| compound | symmetry | system | experiment | theory | remark | result |
|---|---|---|---|---|---|---|
| manganese cobalt gallium silicide Mn₂Co₄GaSi | R-3m, rhombohedral | - | - | LDA | - | net magnetic moment 1.13 μB per atom |
| cerium hafnium silicide CeHf₃Si₄ | Pm, monoclinic | -0.5% uniaxial strain parallel to [100] | - | PBEsol | - | energy relative to the unstrained cell 0.317 meV/atom; uniaxial stress, positive in tension -1.104 GPa |
| L10 PtFe | - | -0.8% biaxial strain parallel to (001) | unstrained PtFe (P4/mmm): net moment = 1.7 μB/atom | WC | - | net magnetic moment 1.59 μB per atom |
| lutetium yttrium tantalum oxide LuYTa₂O₈ | P2, monoclinic | - | - | PBE | - | hole mass (harmonic mean over directions) 1.931 m_e |
| Sn₄Ge₃Si₃ | R3m, rhombohedral | shear strain of +3.6% between the [11-20] and [0001] directions | - | PBE | - | density of states within about 0.2 eV of the Fermi level 0.103 states/eV per atom; energy relative to the unstrained cell 3.130 meV/atom; shear stress 1.001 GPa |
| InAgB₂C₂ | P-3m1, trigonal | P = 3 GPa | - | r²SCAN | - | density of states within about 0.2 eV of the Fermi level 0.175 states/eV per atom |
| double perovskite MoNiBa₂O₆ | - | - | ordered moment = 2.04 μB (for Ni, by neutron diffraction, on a powder) | HSEsol | not the ground state | largest spin moment on one atom 1.739 μB |
| strontium hafnium iron oxide Sr₂HfFeO₆ | Fm-3m, cubic | spin polarisation off | - | PBE | - | volume 12.3 Å³ per atom |
| GeSi₃ | Pmn2₁, orthorhombic | - | - | Tersoff (force field) | - | volume 20.6 Å³ per atom |
| beta-Ga₂O₃ | - | +3% biaxial strain parallel to (100) | unstrained Ga2O3 (C2/m): band gap = 4.8 eV (approximate) | HSE06@PBE | - | calculated band gap 3.79 eV |
| VAsBr | P3m1, trigonal | -1% uniaxial strain parallel to [1-100] | - | optB88-vdW | - | net magnetic moment 0.24 μB per atom |
| ReVSe₂S₂ | - | ultrathin sheet, uniaxial ΔL/L_0 = +0.5% along the in-plane direction orthogonal to a shortest lattice vector | - | PBEsol | doubtful | ionization potential 5.41 eV |
| NbOBr₃ | C2/m, monoclinic | - | - | HSE06 | - | calculated smallest direct gap 2.372 eV |
| Ge2BiSb3Te8 | Cm | - | - | LDA | - | volume 29.1 Å³ per atom |
| MnCl2 | C2/m | +2% uniaxial strain along [100], other dimensions held | - | vdW-DF-cx | - | largest spin moment on one atom 4.577 μB; energy relative to the unstrained cell 1.690 meV/atom; uniaxial stress, positive in tension 1.284 GPa |
| Sb₂SeTe₂ | - | ultrathin sheet, +2% in-plane biaxial strain | - | PBE | doubtful | ionization potential 5.11 eV |
| Co₆TiGe₃Si₃ | P3m1, trigonal | - | - | PET-OMat-S (machine-learned potential) | - | volume 12.4 Å³ per atom |
| NbSiC₂ | P3m1, trigonal | - | - | PBEsol | - | density 4.978 g/cm³; mean distance to the nearest neighbour 1.956 Å; lattice constant a 3.188 Å; lattice constant c 16.49 Å; mean distance from the Nb site to its 4 nearest neighbours 2.066 Å |
| ZrMoSe2Te2 | Pm | - | - | LDA | - | density of states within about 0.4 eV of the Fermi level 0.631 states/eV per atom |
| tantalum oxide Ta₂O₅ | C2/m, monoclinic | -1.5% biaxial strain parallel to (001) | unstrained Ta2O5 (Pmmm): volume = 12.73 Å³/atom (diffraction) | LDA | - | volume 13.0 Å³ per atom |
| zinc-blende InAs | F-43m | +2% biaxial strain in the (110) plane | - | PBE | - | energy relative to the unstrained cell 6.347 meV/atom; mean in-plane stress, positive in tension 1.884 GPa |
| AgCu2Al3O6 | C2/m | -1.5% biaxial strain in the (001) plane | - | PBE | - | calculated smallest direct gap 2.247 eV |
| AlSbO₄ | P3₁21, trigonal | - | - | r²SCAN | - | mean electron effective mass 0.49 electron masses |
| indium aluminum oxide In₃AlO₆ | R3, rhombohedral | - | - | SevenNet-l3i5 (machine-learned potential) | - | volume 12.0 Å³ per atom |
| zinc-blende HgSe | - | +2.4% biaxial strain parallel to (111) | - | Stillinger-Weber (force field) | - | energy relative to the unstrained cell 8.423 meV/atom; mean in-plane stress, positive in tension 1.961 GPa |
| TiHfCN | Cm | +0.75% uniaxial strain along [010] | - | PBEsol | - | volume 10.8 Å³ per atom |
| lead zirconium titanium oxide Pb₂ZrTiO₆ | I4/m, tetragonal | under biaxial strain of +2% in the (110) plane, other dimensions fixed | - | LDA | - | calculated smallest direct gap 2.178 eV |
| intermetallic RhCo | R-3m, rhombohedral | - | - | rSCAN | doubtful: it includes the strain energy of another functional's geometry | formation energy 0.03 eV per atom |
| barium iron tantalum oxide Ba₂FeTaO₆ | Fm-3m, cubic | - | - | PBEsol | doubtful: the gap is so narrow that the bands may be inverted | hole mass (harmonic mean over directions) 0.693 m_e |
| AgInMo2O8 | I-4 | - | - | r²SCAN | - | calculated smallest direct gap 1.117 eV |
| AlGa₅P₄As₂ | Cm, monoclinic | - | - | GFN1-xTB (tight binding) | - | lowest optical phonon at the zone centre (negative if imaginary) 63.35 cm⁻¹ |
| VSiO₄ | I4₁md, tetragonal | - | - | PBEsol | - | mean electron effective mass 1.74 electron masses |